Calculated properties

compound & space group & system & method & remark & result & lab value \\
\hline
Cd2 S3 Se1 Zn2 & P3m1, No. 156 & (0001) in-plane biaxial strain of -1.5% & PET-OMAD-S (machine-learned potential) & - & energy relative to the unstrained cell 3.593 meV/atom; mean in-plane stress, positive in tension -1.709 GPa & - \\
Cu3PS4 & P21 & - & WC & - & density of states within about 0.4 eV of the Fermi level 0.459 states/eV per atom & - \\
CaAl2HfO6 & Imm2 & - & HSE06@PBE & - & calculated smallest direct gap 6.043 eV & - \\
alpha-quartz GeO2 & P3221 & +0.75% uniaxial strain along [1-100] & rigid-ion Morse (force field) & - & energy relative to the unstrained cell 0.119 meV/atom; uniaxial stress, positive in tension 0.316 GPa & - \\
Bi1 Cl1 Ga1 In1 & P3m1, No. 156 & - & rev-vdW-DF2 & - & formation energy -0.28 eV per atom & - \\
S1 Se3 Sn2 & C2/m, No. 12 & - & PBE+D3(BJ) & - & formation energy -0.40 eV per atom & - \\
Ge1 Hf2 Si3 V2 & Pm, No. 6 & - & PBEsol & - & density 8.360 g/cm³; mean distance to the nearest neighbour 2.480 Å; lattice constant a 5.020 Å; lattice constant b 3.625 Å; lattice constant c 7.163 Å; β of the conventional cell 110.2 ° & - \\
tau-AlMn & P4/mmm, No. 123 & - & PBE & without LO-TO splitting & highest zone-center phonon frequency 328 cm⁻¹ & - \\
Ag1 Bi1 Co2 O4 & P4/nmm, No. 129 & - & r2SCAN & - & largest spin moment on one atom 2.550 μB & - \\
Cd1 Ge1 O4 Sn2 & Cm, No. 8 & - & optB88-vdW & - & volume 16.9 Å³ per atom & - \\
MnS2 & Pa-3 & - & r2SCAN & doubtful: it includes the strain energy of another functional's geometry & formation energy -0.51 eV per atom & MnS2 (hauerite, Pa-3): formation enthalpy -223.8 kJ/mol (298 K) \\
Ga1 In1 S1 Se1 & R3m, No. 160 & +3% axial strain along [11-20] at fixed cross-section & r2SCAN+D3(BJ) & - & hole mass (harmonic mean over directions) 0.308 m_e; energy relative to the unstrained cell 6.010 meV/atom; uniaxial stress, positive in tension 2.535 GPa & - \\
H4 Li2 Pd1 & I4/mmm, No. 139 & (001) in-plane biaxial strain of +1.5% & PBE & - & energy relative to the unstrained cell 0.880 meV/atom; mean in-plane stress, positive in tension 1.280 GPa & - \\
Hf1 O6 Sn1 Sr2 & Fm-3m, No. 225 & - & r2SCAN+D3(BJ)-ATM & - & calculated band gap 4.93 eV & - \\
In4AsP3 & P-43m & - & PBE & - & shear modulus (Hill average) 29.70 GPa; Young's modulus (Hill average) 75.89 GPa; elastic constant C11 83.20 GPa; elastic constant C12 43.66 GPa; elastic constant C44 39.02 GPa & - \\
O8 Ti3 V1 & C2/m, No. 12 & - & PBEsol & - & formation energy -2.95 eV per atom & - \\
La1 Li1 O6 Ti2 & P4/mmm, No. 123 & - & PBEsol & - & volume 11.5 Å³ per atom & - \\
bismuth iodide & P-31m, No. 162 & - & LDA & - & volume 39.7 Å³ per atom & BiI3 (R-3): volume 42.23 Å³/atom (diffraction) \\
Ga1 In1 Te2 & - & 2D sheet & rSCAN & doubtful & ionization potential 5.53 eV & - \\
CsCl-type RhIn & Pm-3m & - & RPBE & - & density of states within about 0.2 eV of the Fermi level 0.602 states/eV per atom; mean Fermi velocity 3.886 10⁵ m/s & - \\
Al1 Ga1 O3 & Cm, No. 8 & - & PBEsol & - & mean electron effective mass 0.31 electron masses & - \\
OsTcO6 & P4/mmm & +1.5% uniaxial strain along [001] & r2SCAN & - & calculated band gap 0.00 eV & - \\
tantalum monocarbide & P63/mmc, No. 194 & - & PBE & - & density 12.14 g/cm³; mean distance to the nearest neighbour 2.142 Å; lattice constant a 3.711 Å; lattice constant c 4.429 Å; mean distance from the Ta site to its 4 nearest neighbours 2.160 Å & TaC (fcc, Fm-3m): density 14.5 g/cm³ \\
Ta6Co7 mu phase & - & - & MACE-MPA-0 (machine-learned potential) & - & volume 13.8 Å³ per atom & - \\
alpha-quartz silicon dioxide & - & (0001) in-plane biaxial strain of -1% & Vashishta (force field) & - & energy relative to the unstrained cell 0.601 meV/atom; mean in-plane stress, positive in tension -0.757 GPa & - \\
C6 Hf1 Ta5 & P-3m1, No. 164 & [0001] axis strained uniaxially by +2.4% & PBEsol & - & volume 11.3 Å³ per atom & - \\
AgIn & P-6m2 & -1% biaxial strain in the (11-20) plane & PBEsol & - & strain normal to the (11-20) plane 1.377 % & - \\
Al1 N1 P1 Tl1 & P3m1, No. 156 & - & rev-vdW-DF2 & - & density 6.475 g/cm³; mean distance to the nearest neighbour 2.202 Å; lattice constant a 3.102 Å; lattice constant c 8.506 Å; mean distance from the Tl site to its 3 nearest neighbours 2.932 Å & - \\
orthorhombic zinc germanium nitride & Pna21, No. 33 & - & LDA & doubtful: it includes the strain energy of another functional's geometry & formation energy -0.48 eV per atom & - \\
Hg1 Te2 Zn1 & R3m, No. 160 & - & r2SCAN & - & volume 31.9 Å³ per atom & - \\
Ni4SiGe3 & Pm & -2.4% biaxial strain in the (100) plane & PET-OMAD-S (machine-learned potential) & - & energy relative to the unstrained cell 7.282 meV/atom; mean in-plane stress, positive in tension -3.940 GPa & - \\
In1 Ir1 K1 & F-43m, No. 216 & - & SevenNet-0 (machine-learned potential) & - & bulk modulus 42 GPa & - \\